First-principles data

Formula & Space group & System & Theory & Remark & Result & experiment \\
\hline
SnNi$_2$S$_3$ & P$\bar{3}$m1 & - & r2SCAN & doubtful & formation enthalpy -0.4 eV/atom & - \\
(110) NpSe surface & Fm$\bar{3}$m & 8.0 Å film & LDA & - & magnetic moment per atom 2.2 μB/atom & - \\
(100) GdFeO3-type BiMnO$_3$ surface & - & 11.2 Å film & HSE06 & - & calculated band gap 1.5 eV & bulk BiMnO3 (monoclinic distorted perovskite, C2/c): band gap 0.9 eV (powder, soft X-ray emission and absorption) \\
Ba$_4$SnGeBi$_4$ & Cm & - & PET-OMat-S+D3(BJ) (machine-learned potential) & - & VRH shear modulus G 12.23 GPa; Hill-averaged Young's modulus 32.37 GPa; highest zone-center phonon frequency of the computed cell 158.6 cm^-1; energy of mixing ΔE$_{mix}$ (reference states: Ba$_2$GeBi$_2$ and Ba$_2$SnBi$_2$, both in space group C2/m) 1.807 meV per atom; Poisson's ratio (Voigt–Reuss–Hill average) 0.323; longitudinal acoustic velocity (polycrystalline average) 2.592 km/s & - \\
(001) HfTiAuN surface & Cmcm & 6.4 Å film & PBEsol & - & workfunction 4.0 eV & - \\
MnFe3B4 & Pmm2 & neutral Mn-on-Fe antisite (site 2 of 3), 32-atom cell & r2SCAN & - & average outward displacement of the defect's nearest neighbors 0.001 angstrom; largest displacement magnitude among host-lattice atoms 0.005 angstrom & - \\
Ti2TaMn3 & P4/mmm & - & r2SCAN & - & N(E) within ~0.2 eV of E$_F$ 0.915 states/eV per atom & - \\
FeZnSnO$_4$ & Imma & substitutional Nb on the Sn site, 1 in 4 & r2SCAN & - & lattice parameter along the a axis 6.008 angstrom; b-axis length 6.276 angstrom; c-axis length 8.574 angstrom; mean dopant–neighbour distance over the 6 closest atoms 2.111 angstrom; relative variation of the volume per atom -1.809 % & - \\
(110) YScZnIn surface & F$\bar{4}$3m & 5.0 Å film & r²SCAN+rVV10 & - & workfunction 3.5 eV & - \\
Y2BiTe & R-3m & (11-20) surface, 8.7 Å film & r²SCAN+D3(BJ)-ATM+SOC & doubtful: it includes the strain energy of another functional's geometry & γ$_{surf}$ 1.0 J/m2 & - \\
low-temperature orthorhombic La$_2$NiO$_4$ & - & substitutional P on the O site (next to 2 Ni), 12.5% P & PBEsol & - & lattice parameter along the a axis 6.169 angstrom; b-axis length 13.27 angstrom; c-axis length 5.076 angstrom; mean dopant–neighbour distance over the 2 closest atoms 2.066 angstrom; relative variation of the volume per atom 14.58 % & - \\
Ir4NiPd4 & Imm2 & - & PBEsol & - & N(E) within ~0.4 eV of E$_F$ 1.426 states/eV per atom; energy of mixing ΔE$_{mix}$ (reference states: Ir$_4$Ni$_5$ and Ir$_4$Pd$_5$, both in space group I4/mmm) 14.88 meV per atom & - \\
(11$\bar{2}$0) CaLaPd$_4$Ga$_2$ surface & P$\bar{6}$m2 & 6.5 Å film & r2SCAN & - & workfunction 3.5 eV & - \\
RbTlIn2I4 & P2/m & Hg substituting for Tl, 1 in 4 & HSE06 & doubtful: it includes the strain energy of another functional's geometry & substitution energy E$_{sub}$ 1.7 eV & - \\
Pt$_5$Sn & C2/m & neutral B in an interstitial position, 36-atom cell & HSE06 & - & N(E) within ~0.4 eV of E$_F$ 0.497 states/eV per atom & - \\
Ga$_7$AlSe$_5$S$_3$ & P3m1 & neutral Se vacancy (site 1 of 5), 48-atom cell & r²SCAN+D3(BJ) & - & average outward displacement of the defect's nearest neighbors -0.325 angstrom; largest displacement magnitude among host-lattice atoms 0.328 angstrom & - \\
(010) Ga$_3$Al$_2$N$_2$P$_3$ surface & Cm & 3.6 Å film & HISS & - & calculated min. direct gap 3.594 eV & - \\
Zr$_4$GaGeC$_2$ & P$\bar{6}$m2 & neutral Zr self-interstitial, 32-atom cell, from the pure elements & optB88-vdW & doubtful: it includes the strain energy of another functional's geometry & E$_{form}$ 1.4 eV & - \\
Ga$_6$NSb$_2$PAs$_2$ & Pm & - & HSE06 & - & N(E) within ~0.4 eV of E$_F$ 0.075 states/eV per atom & - \\
CrWB8 & Pmmm & - & r2SCAN & - & theoretical density 6.695 g/cc; avg. NN distance r$_{NN}$ 1.842 angstrom; lattice parameter along the a axis 2.918 angstrom; b-axis length 4.875 angstrom; c-axis length 5.620 angstrom; average distance between Cr and its 12 nearest neighbours 2.189 angstrom & - \\
Ti$_2$C & P$\bar{6}$2m & - & MACE-MPA-0 (machine-learned potential) & - & formation enthalpy -0.4 eV/atom & - \\
Pb3O4 & Pbam & Bi substituting for Pb (site 1 of 2), 1 in 12 & SOGGA & doubtful: it includes the strain energy of another functional's geometry & substitution energy E$_{sub}$ 0.1 eV & - \\
Fe3Ge & Fm-3m & Ni substituting for Ge, 1 in 8 & PBEsol & - & substitution energy E$_{sub}$ 1.1 eV & - \\
K2SrZn2SeS3 & Cm & - & SevenNet-0+D3(BJ) (machine-learned potential) & - & shear sound speed (polycrystalline) 1.949 km/s; Debye temperature from elastic constants 220.8 K & - \\
Hf2Zr2TiN5 & I4mm & neutral Hf vacancy (site 1 of 2), 50-atom cell & HSE03 & - & N(E) within ~0.4 eV of E$_F$ 0.288 states/eV per atom & - \\
La$_3$CuN$_3$ & P4/mmm & neutral N vacancy (next to 1 Cu), 28-atom cell & HSE06 & - & N(E) within ~0.4 eV of E$_F$ 0.236 states/eV per atom & - \\
Ti$_4$NbAl$_{11}$ & P4mm & neutral Ti vacancy (site 4 of 4), 64-atom cell & MS0 & - & N(E) within ~0.4 eV of E$_F$ 0.381 states/eV per atom & - \\
(11$\bar{2}$0) LuBiO$_2$ surface & R$\bar{3}$m & 3.4 Å film & r2SCAN & - & γ$_{surf}$ 0.9 J/m2 & - \\
YPt$_2$In & P2$_1$/m & - & PET-MAD-S 1.6 (machine-learned potential) & - & atomic volume 20 Å³/atom & - \\
TaW$_3$S$_5$Se$_3$ & Pm & - & optB88-vdW & - & N(E) within ~0.4 eV of E$_F$ 0.239 states/eV per atom & - \\
(010) Au$_3$InSbBi surface & P2$_1$/m & 8.2 Å film & AM05 & doubtful: it includes the strain energy of another functional's geometry & γ$_{surf}$ 0.5 J/m2 & - \\
thiospinel NiRh$_2$S$_4$ & - & - & LDA & - & formation enthalpy -0.7 eV/atom & - \\